Simulation summary

α-quartz SiO2 (space group P3221)
functional: SevenNet-l3i5 (machine-learned potential)
average volume per atom: 13.4 Å³/atom
experiment: volume 12.62 Å³/atom (diffraction)

β-Si3N4, -3% uniaxial strain along [1-100], other dimensions held
functional: GFN1-xTB (tight binding)
softest optical mode frequency at q = 0 (negative if unstable): 132.3 cm^-1

trigonal Te, +3.6% biaxial strain in the (0001) plane, other dimensions held
functional: PBE+D3(BJ)
average nearest-neighbour interatomic distance: 2.900 Å
smallest first-neighbour distance of tellurium: 2.900 Å
longest Te–X distance (X = first-shell neighbor): 2.900 Å

SiC (space group P3m1), +3% uniaxial strain along [0001]
functional: PBEsol
electron band mass: 0.35 m₀
experiment: unstrained SiC (alpha, wurtzite, P63mc): electron mass 0.6 m_e (300 K)

intermetallic Li3Al2 (space group R-3m)
functional: PBE
average volume per atom: 16.1 Å³/atom

barium strontium hafnium oxide BaSrHf2O6 (space group Imm2), at 20 GPa
functional: PBEsol
softest optical mode frequency at q = 0 (negative if unstable): -31.30 cm^-1
mean electronic dielectric constant ε∞: 4.694
direction-averaged n(0): 2.167

ZnSiO3 (space group R32), +3.6% uniaxial strain along [0001], other dimensions held
functional: LDA
E(ε) − E(0): 15.25 meV atom⁻¹
longitudinal stress in uniaxial tension (+) or compression (−): 15.29 GPa

VNiSi (space group F-43m)
functional: PBE
average volume per atom: 13.7 Å³/atom

Re4Se3Te5 (space group Pm)
functional: LDA
mean density of states in a window of roughly ±0.4 eV centred on EF: 0.525 states/eV per atom

LiZn3SbO6 (space group R-3c)
functional: PW91
calculated VBM–CBM gap: 1.64 eV

gallium indium aluminum phosphide Ga2InAlP4 (space group P3m1)
functional: MS2
remark: doubtful: it includes the strain energy of another functional's geometry
E_form: -0.42 eV/atom

Pd3P2S8 (space group P-3m1), +3% uniaxial strain along [1-100]
functional: rev-vdW-DF2
direction-averaged hole mass mh (harmonic mean): 1.284 m₀
E(ε) − E(0): 1.190 meV atom⁻¹
longitudinal stress in uniaxial tension (+) or compression (−): 0.560 GPa